In the lab, ZrSiO4 (I41/amd) shows a volume of 10.93 Å³/atom (diffraction). At the HSE06 hybrid DFT level, ZrSiO₄ in Pmn2₁ shows a V/N of 11 Å³/atom.
In experiments on Lu2O3 (I213), the volume is 13.94 Å³/atom (diffraction). According to HSE06 hybrid DFT, B-type Lu₂O₃ has a V/N of 13 Å³/atom.